compound; space group; system; theory; result; observed
ordered Mg0.25Cd0.5Zn0.25Te; I-4; -; hybrid DFT (HSE06); calculated smallest direct gap 2.066 eV; -
Sn2ZrF8; C2/m; -1.2% biaxial strain in the (001) plane; DFT-LDA; calculated smallest direct gap 3.761 eV; -
cadmium oxide; R3m; -1% uniaxial strain along [0001]; hybrid DFT (HSE06); "calculated smallest direct gap 1.072 eV; energy relative to the unstrained cell 0.355 meV/atom; uniaxial stress, positive in tension -0.685 GPa"; unstrained CdO (Fm-3m): smallest direct gap 2.3 eV (approximate)
Tl2SnMg2Te4; C2/m; -; MS1; calculated smallest direct gap 1.271 eV; -
Ge6S5Te; C2/m; -; M05-2X; calculated smallest direct gap 2.252 eV; -
K2PbZrTe4; P2/m; -; rev-vdW-DF2; calculated smallest direct gap 0.393 eV; -
CsCl-type barium telluride; -; -; GW (G0W0@HSE06); calculated smallest direct gap 2.174 eV; -
ordered Al0.2Ga0.8N; I4/m; -; DFT-LDA; calculated smallest direct gap 1.309 eV; Al0.2Ga0.8N (alloy, P63mc): band gap 3.81 eV (film, photoluminescence peak)
Na6H4IBr; C2/m; -; hybrid DFT (HSE06); "calculated smallest direct gap 3.670 eV; hole mass (harmonic mean over directions) 0.671 m_e; shear modulus (Hill average) 8.31 GPa; Young's modulus (Hill average) 21.63 GPa; Poisson's ratio (Hill average) 0.302; longitudinal speed of sound in a polycrystal 3.488 km/s"; -
BaMgAsF; P4/nmm; on the lattice of BaMgPF; N12-SX; calculated smallest direct gap 1.988 eV; -
Ga3B4P7; R3m; on the lattice of Ga3B4As7; DFT (r2SCAN); calculated smallest direct gap 1.044 eV; -
ordered ZnSe0.25S0.5Te0.25; I-4; +1% biaxial strain in the (100) plane; hybrid DFT (HSE06); calculated smallest direct gap 2.545 eV; -
Zn3S2Se; Imm2; -; DFT (PBEsol); calculated smallest direct gap 1.696 eV; -
LiIrSe2; R-3m; on the lattice of LiIrS2; DSH; calculated smallest direct gap 1.958 eV; -
KCaAs; P4/nmm; -; DD-r²SCANH; calculated smallest direct gap 2.819 eV; -
Sr2ScO3Cl; P4/nmm; -; DFT (r2SCAN); calculated smallest direct gap 4.878 eV; -
Ba2PtH4; I4/mmm; -; DFT (r2SCAN); calculated smallest direct gap 2.130 eV; -
LiZrRuBi; F-43m; -; hybrid DFT (HSE06); "calculated smallest direct gap 1.807 eV; hole mass (harmonic mean over directions) 0.570 m_e"; -
BeCdO2; I-42d; at 4.5 GPa; TPSSh; calculated smallest direct gap 2.460 eV; -
Na2CdThTe4; P2/m; -; DFT (PBEsol); calculated smallest direct gap 1.035 eV; -
Cd2Zn6S5Se3; P3m1; -; LMBJ; calculated smallest direct gap 2.268 eV; -
ordered Ga0.5Al0.5P0.25Sb0.75; P3m1; -; DFT (r2SCAN); calculated smallest direct gap 0.292 eV; -
ordered Cd0.5Zn0.5S0.75Te0.25; P3m1; -; hybrid DFT (HSE06); "calculated smallest direct gap 0.441 eV; hole mass (harmonic mean over directions) 0.312 m_e"; -
NaTaOCl4; C2; -2.4% biaxial strain in the (100) plane, other dimensions held; HSE06+D3(BJ); "calculated smallest direct gap 4.072 eV; energy relative to the unstrained cell 11.07 meV/atom; mean in-plane stress, positive in tension -4.056 GPa"; -
Cd2HgZn2Te5; R3m; -; hybrid DFT (HSE06); "calculated smallest direct gap 1.099 eV; hole mass (harmonic mean over directions) 0.232 m_e"; -
M'-yttrium tantalate; -; -1.5% biaxial strain in the (010) plane; r²SCAN+SOC; calculated smallest direct gap 4.954 eV; unstrained YTaO4 (C2/c): optical gap 5.0 eV (single crystal, absorption edge from Tauc plots of polarized transmittance)
K2Mg2PSb; P4mm; -; hybrid DFT (HSE06); calculated smallest direct gap 1.845 eV; -
ordered Hg0.2Zn0.8Te; R3m; -; hybrid DFT (HSE06); calculated smallest direct gap 1.279 eV; -
zinc-blende ZnS; F-43m; -; r²SCANh; calculated smallest direct gap 3.384 eV; band gap 3.7 eV (sphalerite, 0 K)
Cs2OsO2F4; C2/m; +1.2% uniaxial strain along [001]; hybrid DFT (HSE06); calculated smallest direct gap 3.168 eV; -
Zr3GeO8; C2/m; -; DD-r²SCANH; calculated smallest direct gap 4.691 eV; -
Mg3Hg3Se2S4; Cm; on the lattice of Cd3Hg3Se2S4; hybrid DFT (HSE06); calculated smallest direct gap 1.685 eV; -